Simulation summary

Calculations on tetragonal ordered Hf0.5Zr0.5GeO4 (I-4) (under biaxial strain of -2.25% in the (001) plane) with SevenNet-0 (machine-learned potential) yield a volume of 10.4 Å^3/atom. With PBE, we obtain for AgNiSb (Pna21) a magnetic moment of 0.00 μB/atom. Calculations on tetragonal ordered AlP0.75As0.25 (I-42m) with LDA yield a volume of 20.6 Å^3/atom. With HSE06@PBE, we obtain for forsterite (Mg2SiO4) (Pnma) a calculated smallest valence-to-conduction band gap at the same k-point of 6.736 eV. Experimentally, it has an optical gap of 7.5 eV (forsterite, single crystal, onset of absorption, possibly excitonic, band gap may be higher, optical transmission). With PBE, we obtain for monoclinic Fe-Ni compound Fe4Ni (C2/m) (under biaxial strain of +3% in the (100) plane) an electronic density of states at the Fermi level N(E_F) of 0.869 states/eV per atom, a spin polarization near the Fermi level of -63.52 %, a max. atomic spin moment m_s of 2.638 Bohr magnetons, a strain energy per atom of 8.236 meV atom⁻¹ and a mean in-plane stress (negative in compression) of 1.932 GPa. With PET-OMAD-S (machine-learned potential), we obtain for rhombohedral In2Al5P7 (indium aluminum phosphide) (R3m) (remark: without LO-TO splitting) a highest phonon wavenumber at q = 0 (without LO–TO splitting) of 454 cm⁻¹. Calculations on rhombohedral ordered NaTa0.5Nb0.5O3 (R-3) with PBE (remark: doubtful) yield an electron band mass of 0.48 m_e. With PBE, we obtain for hexagonal SiSb2O7 (P6_3/m) a calculated smallest valence-to-conduction band gap at the same k-point of 1.781 eV. With EAM (force field), we obtain for orthorhombic Pt-Ag compound Pt3Ag (Cmmm) a volume of 15.0 Å^3/atom. Experimentally, Pt3Ag (Pm-3m) has a volume of 14.83 Å³/atom (diffraction). With PBE+D3, we obtain for trigonal CsAu3O2 (cesium gold oxide) (P-3m1) an orientationally averaged effective hole mass (harmonic average) of 0.637 m_e. Calculations on Co4GeSi3 (R3) (-1% biaxial strain in the (0001) plane) with PBEsol yield a volume of 10.8 Å^3/atom. Calculations on alpha-Bi2SeO5 (Aem2) with PBE+D3(BJ) yield a distance from selenium to the furthest atom in its first coordination sphere of 1.754 Å. Calculations on MgCdZnO3 (Cm) (+0.5% biaxial strain in the (001) plane) with PBEsol yield a strain energy per atom of 0.235 meV atom⁻¹ and a mean in-plane stress (negative in compression) of 0.675 GPa. With MACE-MPA-0 (machine-learned potential), we obtain for h-scandium nitride (initial structure: wurtzite) a volume of 13.4 Å^3/atom. When ScN (Fm-3m) is measured, the volume is 10.94 Å³/atom (diffraction). With PET-MAD-S 1.6 (machine-learned potential), we obtain for cubic La-Tl compound La3Tl (Pm-3m) (under biaxial strain of +1.5% in the (001) plane) a volume of 32.8 Å^3/atom. Measurements on unstrained La3Tl (Pm-3m) find a volume of 32.39 Å³/atom (diffraction). With HSE06, we obtain for orthorhombic V2PBr (Amm2) a max. atomic spin moment m_s of 2.146 Bohr magnetons. With vdW-DF-C09, we obtain for tetragonal Ba2NbTiO6 (barium niobium titanium oxide) (P4/mmm) a calculated E_gap of 0.00 eV. Calculations on monoclinic ZrSi2O6 (C2) (-2% axial strain in the [100] direction) with RPBE yield a volume of 16.2 Å^3/atom. Calculations on rhombohedral NaSbSe2 (R-3m) with PBEsol yield a bulk modulus B_0 of 40 GPa. With r2SCAN, we obtain for C1b NiMnSb (under an applied pressure of 15 GPa) a magnetic moment of 1.33 μB/atom. In the lab, NiMnSb (C1b, F-43m) at ambient pressure shows a saturation moment per atom of 1.34 μB. Calculations on monoclinic InB5P6 (Cm) with PET-OMAD-S (machine-learned potential) yield an arithmetic mean of the Voigt and Reuss shear moduli of 96.46 GPa and a VRH-averaged elastic modulus E of 234.2 GPa. Calculations on hexagonal Ti3Ni3GeSi2 (P-6) with PBE yield a volume of 13.5 Å^3/atom. Calculations on rhombohedral ordered Hg0.5Zn0.5S0.5Se0.5 (R3m) (under biaxial strain of +2% in the (0001) plane) with r2SCAN+D3(BJ)-ATM yield a calculated smallest valence-to-conduction band gap at the same k-point of 0.292 eV. With PBE, we obtain for tetragonal Mg3Cu2O5 (magnesium copper oxide) (I4/mmm) an elastic tensor component C33 of 264.5 GPa, an elastic tensor component C44 of 98.48 GPa, a Poisson's ratio (Voigt–Reuss–Hill average) of 0.255, a longitudinal wave velocity of the polycrystalline aggregate of 7.537 km/s, a polycrystalline shear wave velocity of 4.319 km/s and a Θ_D (elastic) of 669.3 K. With LDA, we obtain for rhombohedral Co3NiSi4 (cobalt nickel silicide) (R3) a density of states within about 0.2 eV of the Fermi energy of 0.397 states/eV per atom. With PBEsol, we obtain for orthorhombic ordered W0.6Mo0.4 (Fmmm) a distance from molybdenum to the furthest atom in its first coordination sphere of 2.726 Å. With PBEsol, we obtain for tetragonal Tl-Ga-Bi compound TlGaBi2 (P4/mmm) (under biaxial strain of +1% in the (001) plane) a mean in-plane stress (negative in compression) of 0.553 GPa. With HSEsol, we obtain for monoclinic ordered Zr0.25Ti0.75O2 (Cm) ((100) in-plane biaxial strain of +2.4%, no out-of-plane cell relaxation) a calculated smallest valence-to-conduction band gap at the same k-point of 4.351 eV. Calculations on orthorhombic Co2NiSi6 (cobalt nickel silicide) (Immm) with optB88-vdW yield a formation energy from the elements of -0.36 eV atom⁻¹. Calculations on zincblende aluminum phosphide (F-43m) with PBEsol (remark: without LO-TO splitting) yield a highest phonon wavenumber at q = 0 (without LO–TO splitting) of 435 cm⁻¹. In the lab, it shows a zone-centre TO phonon of 54.6 meV, or 440 cm⁻¹ (300 K). With r2SCAN, we obtain for monoclinic ordered PtNiGe0.5Si1.5 (Pm) (remark: doubtful: it includes the strain energy of another functional's geometry) a formation energy from the elements of -0.51 eV atom⁻¹. With PBE+D3(BJ), we obtain for ScNbP2Cl2 (Pm) a Cl-site bond length averaged over the 3 nearest neighbours of 2.605 Å.